Computed values

| Crystal | Space group | Case | Functional | Remark | Result | experimental value |
|---|---|---|---|---|---|---|
| cubic perovskite SrRuO3 | - | at 2.5 GPa | PBEsol | - | density of electronic states g(E) within roughly 0.2 eV on either side of the Fermi level 0.608 states/eV per atom; degree of spin polarisation around EF 9.48 %; largest atomic spin magnetic moment 0.905 μB | SrRuO3 (perovskite, Pnma) at ambient pressure: ordered moment = 1.4 μB (for Ru, neutron diffraction) |
| LaTiFe4Si4 (lanthanum titanium iron silicide) | C2/m, no. 12 | - | PBE | - | average distance from the Ti site to its 16 nearest neighbors 3.027 angstrom | - |
| CuS (copper sulfide) | P42/mmc, no. 131 | - | PBEsol | - | density 4.544 g/cm³; nearest-neighbor distance averaged over all atoms 2.268 angstrom; cell length a 3.433 angstrom; lattice parameter c 5.930 angstrom; average distance from the S site to its 4 nearest neighbors 2.268 angstrom | CuS (covellite, P63/mmc): density = 4.76 g/cm³ (natural, 0.14% Fe, 0.11% insoluble) |
| Mg-Ru compound Mg3Ru2 | P4132, no. 213 | +0.5% biaxial strain in the (001) plane | PET-OMAD-S (machine-learned potential) | - | V/N 16 Å³ per atom | unstrained Mg3Ru2 (P4132): volume = 16.63 Å³/atom (diffraction) |
| BiInSe2Te | R3m, no. 160 | - | vdW-DF-C09 | - | hole effective mass (harmonic mean over directions) 0.296 mₑ | - |
| B1 MgO | - | +1.2% biaxial strain in the (001) plane | PBE | without LO-TO splitting | highest-frequency Γ mode without LO–TO splitting 401 cm-1 | unstrained MgO (rocksalt, Fm-3m): highest zone-centre phonon = 396.5 cm⁻¹ (single crystal, 295 K, infrared reflectance) |
| AlOCl | Pmmn, no. 59 | +2% uniaxial strain along [100] | MACE-MPA-0+D3(BJ) (machine-learned potential) | - | V/N 16 Å³ per atom | unstrained AlOCl (Pmmn): volume = 16.71 Å³/atom (diffraction) |
| WTeO6 | P4mm | - | PBE | doubtful | density 6.053 g/cm³; cell length a 5.380 angstrom; lattice parameter c 3.861 angstrom; average distance from the Te site to its 5 nearest neighbors 1.914 angstrom | - |
| Pb3HfTi2O9 (lead hafnium titanium oxide) | P4/mmm, no. 123 | - | MACE-MPA-0 (machine-learned potential) | - | V/N 13 Å³ per atom | - |
| CoAg | R-3m | - | PBE | - | density 9.505 g/cm³; nearest-neighbor distance averaged over all atoms 2.715 angstrom; cell length a 2.715 angstrom; lattice parameter c 13.69 angstrom; average distance from the Co site to its 12 nearest neighbors 2.742 angstrom | - |
| EuLiO2 (europium lithium oxide) | R-3m, no. 166 | - | SevenNet-l3i5 (machine-learned potential) | - | V/N 17 Å³ per atom | - |
| rock salt CrN | Fm-3m, no. 225 | - | PBEsol | not the ground state | density of electronic states g(E) within roughly 0.2 eV on either side of the Fermi level 1.182 states/eV per atom; mean magnitude of the group velocity on the Fermi surface 2.471 10⁵ m/s; degree of spin polarisation around EF 58.54 %; largest atomic spin magnetic moment 1.657 μB; polycrystalline shear modulus in the Voigt-Reuss-Hill approximation 90.51 GPa; Hill-averaged Young's modulus 237.2 GPa | ordered moment = 2.4 μB (for Cr, in the orthorhombic phase below the Néel point, by neutron diffraction), Young's modulus = 400 GPa (B1-NaCl) |